Benchmark for LaAlGe (I41md)

### Debye temperature
| source | value | notes |
|---|---|---|
| SevenNet-l3i5 (machine-learned potential) | 287.6 K | calculated |
| PET-OMAD-S (machine-learned potential) | 310.9 K | calculated |
| PBEsol | 350.5 K | calculated |
| r²SCAN | 346.6 K | calculated |
| measured | 436 K | LaPtSi-type tetragonal, calorimetric, heat capacity |

### Lattice constant a
| source | value | notes |
|---|---|---|
| PBEsol | 4.309 Å | calculated |
| PBE | 4.37 Å | calculated |
| LDA | 4.275 Å | calculated |
| r²SCAN | 4.377 Å | calculated |
| measured | 4.336 Å | diffraction |
| measured | 4.339 Å | tetragonal, ordered alpha-ThSi2 derivative, single crystal, 300 K, powder XRD |
| measured | 4.334 Å | LaPtSi-type tetragonal, single crystal, 250 K, single-crystal x-ray diffraction |

### Volume
| source | value | notes |
|---|---|---|
| BEEF-vdW | 23.77 Å³/atom | calculated |
| vdW-DF-cx | 23.22 Å³/atom | calculated |
| MACE-MPA-0 (machine-learned potential) | 23.62 Å³/atom | calculated |
| SevenNet-l3i5 (machine-learned potential) | 23.67 Å³/atom | calculated |
| SevenNet-0 (machine-learned potential) | 23.69 Å³/atom | calculated |
| PBE | 23.67 Å³/atom | calculated |
| PBE+D3(BJ) | 22.81 Å³/atom | calculated |
| HSE12s | 23.36 Å³/atom | calculated |
| r²SCAN | 23.57 Å³/atom | calculated |
| revTPSS | 23.02 Å³/atom | calculated |
| PBEsol | 22.81 Å³/atom | calculated |
| HSE06 | 23.32 Å³/atom | calculated |
| AM05 | 22.86 Å³/atom | calculated |
| LDA | 22.3 Å³/atom | calculated |
| measured | 23.23 Å³/atom | diffraction |